[r2SCAN] RbPtTe [P213]: modulus of rigidity = 13 GPa, Young's modulus (Y) = 35 GPa
[HSE06] alpha-strontium pyrovanadate: calculated minimum direct energy gap = 5.10 eV; vs experimental value: band gap = 2.97 eV (powder, UV-visible absorption edge)
[r2SCAN+U] GeV2MoO10 [P-1]: mass per unit volume = 3.46 g/cc, energy above the convex hull of competing phases = 19 meV per atom
[HSE06] BaSiN2 [R3]: calculated minimum direct energy gap = 2.10 eV; vs experimental value: BaSiN2 (Cmce): band gap = 4.1 eV (powder, diffuse reflectance)
[r2SCAN+rVV10] TaN2H [R3m]: mass per unit volume = 7.98 g/cc, energy above the convex hull of competing phases = 119 meV per atom, E_coh per atom = 5.92 eV per atom
[r2SCAN] Na6WN4 [P42/nmc], neutral Na vacancy: change in net magnetic moment per vacancy = 0.00 Bohr magnetons
[r2SCAN+U] Cr2TiO5 [Cmcm]: mass per unit volume = 4.35 g/cc, energy above the convex hull of competing phases = 43 meV per atom
[r2SCAN] (2-1-11) Mg12Zn7Al2 surface [P-3]: surface energy = 0.79 J/m2